Calculated properties

At the MACE-MPA-0 (machine-learned potential) level, InAl<sub>5</sub>As<sub>6</sub> (space group P-3m1, #164) shows a shear modulus (VRH average) of 28.10 GPa, a modulus of elasticity (Hill average) of 74.85 GPa, an elastic tensor component C<sub>11</sub> of 105.5 GPa, an elastic tensor component C<sub>12</sub> of 55.47 GPa, an elastic tensor component C<sub>13</sub> of 54.44 GPa and an elastic tensor component C<sub>33</sub> of 131.1 GPa.
According to PET-OMat-S (machine-learned potential), Sn<sub>3</sub>GeSe<sub>4</sub> (space group R3m, #160) has a shear modulus (VRH average) of 16.65 GPa, a modulus of elasticity (Hill average) of 43.16 GPa, an elastic tensor component C<sub>11</sub> of 62.09 GPa, an elastic tensor component C<sub>12</sub> of 18.94 GPa, an elastic tensor component C<sub>13</sub> of 29.43 GPa and an elastic tensor component C<sub>33</sub> of 40.63 GPa.
At the r²SCAN level, Ba<sub>2</sub>ZrTiO<sub>6</sub> (space group P4/mmm, #123) shows a shear modulus (VRH average) of 109.2 GPa, a modulus of elasticity (Hill average) of 270.6 GPa, an elastic tensor component C<sub>11</sub> of 321.4 GPa, an elastic tensor component C<sub>12</sub> of 102.3 GPa, an elastic tensor component C<sub>13</sub> of 97.37 GPa and an elastic tensor component C<sub>33</sub> of 316.8 GPa.
At the MACE-MPA-0 (machine-learned potential) level, In5GaAs4N2 (space group P1) shows a shear modulus (VRH average) of 26.48 GPa, a modulus of elasticity (Hill average) of 70.26 GPa, a highest phonon frequency at q = 0 for the cell used in the calculation of 450.8 cm⁻¹, a ΔH<sub>mix</sub> relative to In<sub>5</sub>GaAs<sub>6</sub> (Cm) and In<sub>5</sub>GaN<sub>6</sub> (Cm) of 76.55 meV/atom, a Hill-averaged Poisson ratio of 0.327 and an empirical-model Hv of 3.998 GPa.
At the PET-OMAD-S (machine-learned potential) level, Sc2Nb2BC (space group Cm) shows a shear modulus (VRH average) of 38.58 GPa, a modulus of elasticity (Hill average) of 102.7 GPa and a Hill-averaged Poisson ratio of 0.331.
According to GGA-PBE, Hg<sub>5</sub>Se<sub>2</sub>Te<sub>3</sub> (space group Imm2, #44) (remark: doubtful) has a shear modulus (VRH average) of 13.08 GPa, a modulus of elasticity (Hill average) of 35.07 GPa, a Hill-averaged Poisson ratio of 0.341, a polycrystalline P-wave velocity of 2.695 km/s, a S-wave velocity of the polycrystalline material of 1.324 km/s and a Debye temperature from elastic constants of 136.1 K.
At the PET-MAD-S 1.6 (machine-learned potential) level, GaAlSb<sub>2</sub> (space group Cm, #8) (remark: doubtful: the cell is unstable against strain in DFT) shows a shear modulus (VRH average) of 21.09 GPa, a modulus of elasticity (Hill average) of 51.72 GPa, a Hill-averaged Poisson ratio of 0.226, a polycrystalline P-wave velocity of 3.189 km/s, a S-wave velocity of the polycrystalline material of 1.897 km/s and a Debye temperature from elastic constants of 216.5 K.
At the PET-OMAD-S (machine-learned potential) level, In3Ga5Al2Sb10 (space group Pm) shows a shear modulus (VRH average) of 24.06 GPa, a modulus of elasticity (Hill average) of 61.58 GPa, a highest phonon frequency at q = 0 for the cell used in the calculation of 313.1 cm⁻¹, a ΔH<sub>mix</sub> relative to Ga<sub>4</sub>AlSb<sub>5</sub> (Cm) and In<sub>4</sub>AlSb<sub>5</sub> (Cm) of 5.997 meV/atom, a Hill-averaged Poisson ratio of 0.280 and an empirical-model Hv of 3.633 GPa.
At the PET-OMat-S (machine-learned potential) level, Pt2Bi3P (space group P21) shows a shear modulus (VRH average) of 25.40 GPa, a modulus of elasticity (Hill average) of 69.59 GPa, a highest phonon frequency at q = 0 for the cell used in the calculation of 269.2 cm⁻¹, a ΔH<sub>mix</sub> relative to PtP<sub>2</sub> (Pa-3) and PtBi<sub>2</sub> (Pa-3) of 114.2 meV/atom, a Hill-averaged Poisson ratio of 0.370 and a polycrystalline P-wave velocity of 3.175 km/s.
At the MACE-MPA-0 (machine-learned potential) level, CoNiAl2 (space group Cmcm) shows a shear modulus (VRH average) of 85.02 GPa and a modulus of elasticity (Hill average) of 219.9 GPa.
According to PET-MAD-S 1.6 (machine-learned potential), Ag<sub>3</sub>CuI<sub>4</sub> (space group P-43m, #215) has a shear modulus (VRH average) of 6.41 GPa, a modulus of elasticity (Hill average) of 18.01 GPa, an elastic tensor component C<sub>11</sub> of 35.94 GPa, an elastic tensor component C<sub>12</sub> of 28.99 GPa, an elastic tensor component C<sub>44</sub> of 9.66 GPa and a highest phonon frequency at q = 0 for the cell used in the calculation of 133.5 cm⁻¹.
At the PET-OMAD-S (machine-learned potential) level, VTaC<sub>2</sub> (space group P-6, #174) shows a shear modulus (VRH average) of 114.6 GPa, a modulus of elasticity (Hill average) of 300.0 GPa, an elastic tensor component C<sub>11</sub> of 386.4 GPa, an elastic tensor component C<sub>12</sub> of 210.3 GPa, an elastic tensor component C<sub>13</sub> of 149.0 GPa and an elastic tensor component C<sub>33</sub> of 577.5 GPa.
At the PET-MAD-S 1.6+D3(BJ) (machine-learned potential) level, Sn<sub>2</sub>NBr (space group Pmn2<sub>1</sub>, #31) shows a shear modulus (VRH average) of 21.91 GPa, a modulus of elasticity (Hill average) of 52.28 GPa and a Hill-averaged Poisson ratio of 0.193.
At the PET-OMAD-S (machine-learned potential) level, MgCdHgTe<sub>3</sub> (space group Imm2, #44) shows a shear modulus (VRH average) of 10.16 GPa, a modulus of elasticity (Hill average) of 27.96 GPa, a Hill-averaged Poisson ratio of 0.376, a polycrystalline P-wave velocity of 2.953 km/s, a S-wave velocity of the polycrystalline material of 1.318 km/s and a Debye temperature from elastic constants of 136.6 K.
At the GGA-PBEsol level, In2SiGeO7 (space group Cm) shows a shear modulus (VRH average) of 51.96 GPa, a modulus of elasticity (Hill average) of 137.9 GPa, a highest phonon frequency at q = 0 for the cell used in the calculation of 1061 cm⁻¹, a ΔH<sub>mix</sub> relative to In<sub>2</sub>Si<sub>2</sub>O<sub>7</sub> (C2/m) and In<sub>2</sub>Ge<sub>2</sub>O<sub>7</sub> (C2/m) of 3.881 meV/atom, a Hill-averaged Poisson ratio of 0.327 and a polycrystalline P-wave velocity of 6.141 km/s.
According to SevenNet-0 (machine-learned potential), Ag<sub>4</sub>B<sub>3</sub>C (space group P-6m2, #187) has a shear modulus (VRH average) of 19.66 GPa, a modulus of elasticity (Hill average) of 55.71 GPa, a highest phonon frequency at q = 0 for the cell used in the calculation of 1434 cm⁻¹ and a Hill-averaged Poisson ratio of 0.417.
At the PET-OMAD-S (machine-learned potential) level, Cu<sub>2</sub>BiSbS<sub>4</sub> (space group Pmn2<sub>1</sub>, #31) shows a shear modulus (VRH average) of 25.35 GPa, a modulus of elasticity (Hill average) of 66.29 GPa, a highest phonon frequency at q = 0 for the cell used in the calculation of 333.6 cm⁻¹, a ΔH<sub>mix</sub> relative to CuBiS<sub>2</sub> (Pnma) and CuSbS<sub>2</sub> (Pnma) of 1.230 meV/atom, a Hill-averaged Poisson ratio of 0.307 and a polycrystalline P-wave velocity of 3.926 km/s.
According to PET-MAD-S 1.6 (machine-learned potential), CuAl<sub>2</sub>SiN<sub>4</sub> (space group P-6m2, #187) has a shear modulus (VRH average) of 88.39 GPa, a modulus of elasticity (Hill average) of 232.1 GPa, an elastic tensor component C<sub>11</sub> of 375.1 GPa, an elastic tensor component C<sub>12</sub> of 256.0 GPa, an elastic tensor component C<sub>13</sub> of 101.3 GPa and an elastic tensor component C<sub>33</sub> of 274.6 GPa.
At the WC level, AlIn<sub>3</sub>P<sub>4</sub> (space group P-43m, #215) shows a shear modulus (VRH average) of 34.55 GPa, a modulus of elasticity (Hill average) of 89.10 GPa, a ΔH<sub>mix</sub> relative to AlP (F-43m) and InP (F-43m) of 7.914 meV/atom, a Hill-averaged Poisson ratio of 0.289, an empirical-model Hv of 5.217 GPa and a polycrystalline P-wave velocity of 5.266 km/s.
At the PET-OMat-S (machine-learned potential) level, Ca3S2Se (space group P-6m2) shows a shear modulus (VRH average) of 31.86 GPa, a modulus of elasticity (Hill average) of 79.60 GPa, an elastic tensor component C<sub>11</sub> of 94.37 GPa, an elastic tensor component C<sub>12</sub> of 32.90 GPa, an elastic tensor component C<sub>13</sub> of 26.63 GPa and an elastic tensor component C<sub>33</sub> of 116.2 GPa.
According to MACE-MPA-0+D3(BJ) (machine-learned potential), InGa<sub>3</sub>Sb<sub>4</sub> (space group P-43m, #215) has a shear modulus (VRH average) of 22.47 GPa, a modulus of elasticity (Hill average) of 58.85 GPa, a highest phonon frequency at q = 0 for the cell used in the calculation of 205.9 cm⁻¹, a ΔH<sub>mix</sub> relative to InSb (F-43m) and GaSb (F-43m) of 7.139 meV/atom, a Hill-averaged Poisson ratio of 0.309 and an empirical-model Hv of 3.393 GPa.
At the SevenNet-l3i5 (machine-learned potential) level, InAlO<sub>3</sub> (space group R3c, #161) shows a shear modulus (VRH average) of 91.95 GPa, a modulus of elasticity (Hill average) of 233.2 GPa, an elastic tensor component C<sub>11</sub> of 346.7 GPa, an elastic tensor component C<sub>12</sub> of 144.8 GPa, an elastic tensor component C<sub>13</sub> of 82.49 GPa and an elastic tensor component C<sub>33</sub> of 238.8 GPa.
At the MACE-MPA-0 (machine-learned potential) level, Be3La2As4 (space group P-6m2) shows a shear modulus (VRH average) of 29.64 GPa, a modulus of elasticity (Hill average) of 76.02 GPa, an elastic tensor component C<sub>11</sub> of 103.6 GPa, an elastic tensor component C<sub>12</sub> of 41.77 GPa, an elastic tensor component C<sub>13</sub> of 28.44 GPa and an elastic tensor component C<sub>33</sub> of 119.5 GPa.
At the PET-OMat-S (machine-learned potential) level, TiNiGe<sub>2</sub> (space group Pmn2<sub>1</sub>, #31) shows a shear modulus (VRH average) of 31.96 GPa and a modulus of elasticity (Hill average) of 87.50 GPa.
At the PET-OMAD-S (machine-learned potential) level, Hf<sub>3</sub>AlC (space group Cmcm, #63) shows a shear modulus (VRH average) of 80.03 GPa, a modulus of elasticity (Hill average) of 199.0 GPa, a highest phonon frequency at q = 0 for the cell used in the calculation of 580.2 cm⁻¹, a Hill-averaged Poisson ratio of 0.243, a polycrystalline P-wave velocity of 4.588 km/s and a S-wave velocity of the polycrystalline material of 2.674 km/s.
At the MACE-MPA-0+D3(BJ) (machine-learned potential) level, BiSb<sub>3</sub>Te<sub>6</sub> (space group Pm, #6) shows a shear modulus (VRH average) of 17.66 GPa, a modulus of elasticity (Hill average) of 45.80 GPa and a Hill-averaged Poisson ratio of 0.297. In experiments on BiSb3Te6 (alloy, R-3m), the Young's modulus is 52 GPa (ultrasonic pulse-echo). In experiments on Bi0.5Sb1.5Te3 (alloy, R-3m), the shear modulus is 21.1 GPa (initial sample before powdering, 4 mass% excess Te, ultrasonic) and the Poisson's ratio is 0.292 (initial sample before powdering, 4 mass% excess Te, ultrasonic).
According to r²SCAN, Ga<sub>3</sub>AlSb<sub>4</sub> (space group Cm, #8) has a shear modulus (VRH average) of 33.99 GPa, a modulus of elasticity (Hill average) of 84.31 GPa, a Hill-averaged Poisson ratio of 0.240, an empirical-model Hv of 5.133 GPa, a polycrystalline P-wave velocity of 4.385 km/s and a S-wave velocity of the polycrystalline material of 2.565 km/s.
At the GGA-PBEsol level, SnGeSi2O8 (space group Cmm2) shows a shear modulus (VRH average) of 146.4 GPa, a modulus of elasticity (Hill average) of 366.5 GPa and a Hill-averaged Poisson ratio of 0.252.
According to GGA-PBEsol, AlInGa2O6 (space group R3) has a shear modulus (VRH average) of 89.72 GPa, a modulus of elasticity (Hill average) of 234.9 GPa, a highest phonon frequency at q = 0 for the cell used in the calculation of 662.8 cm⁻¹, a ΔH<sub>mix</sub> relative to InGaO<sub>3</sub> (R3c) and AlGaO<sub>3</sub> (R3c) of 20.34 meV/atom, a Hill-averaged Poisson ratio of 0.309 and a polycrystalline P-wave velocity of 7.246 km/s.
At the MACE-MPA-0 (machine-learned potential) level, Nb<sub>4</sub>AsP<sub>3</sub> (space group C2, #5) shows a shear modulus (VRH average) of 104.8 GPa, a modulus of elasticity (Hill average) of 268.1 GPa and a Hill-averaged Poisson ratio of 0.280.
According to r²SCAN, BaCa3F4Cl4 (space group I4mm) has a shear modulus (VRH average) of 21.47 GPa, a modulus of elasticity (Hill average) of 56.27 GPa, a highest phonon frequency at q = 0 for the cell used in the calculation of 367.6 cm⁻¹, a ΔH<sub>mix</sub> relative to CaFCl (P4/nmm) and BaFCl (P4/nmm) of 44.01 meV/atom, a Hill-averaged Poisson ratio of 0.310 and a polycrystalline P-wave velocity of 4.743 km/s.
At the PET-OMAD-S (machine-learned potential) level, Sn4AsP3 (space group Pm-3m) shows a shear modulus (VRH average) of 40.05 GPa, a modulus of elasticity (Hill average) of 102.2 GPa, a highest phonon frequency at q = 0 for the cell used in the calculation of 219.4 cm⁻¹, a ΔH<sub>mix</sub> relative to SnP (Fm-3m) and SnAs (Fm-3m) of 9.670 meV/atom, a Hill-averaged Poisson ratio of 0.277 and a polycrystalline P-wave velocity of 4.575 km/s.